First-principles data

cubic strontium titanium ruthenium oxide (Sr2TiRuO6) (Fm-3m); DFT (PBEsol); magnetic moment per atom 0.2 μ_B/atom
monoclinic CoIr3Ni intermetallic (Cm); hybrid DFT (HSE06); magnetic moment per atom 0.7 μ_B/atom
hexagonal cesium neodymium sulfide (CsNdS2) (P63/mmc), pressure: 3 GPa; PBEsol+SOC; magnetic moment per atom 0.7 μ_B/atom
L12-ordered CoPd3; DFT (r2SCAN); magnetic moment per atom 0.8 μ_B/atom; vs measured: CoPd3 (alloy, Fm-3m): saturation moment per atom = 0.85 μB (magnetic induction)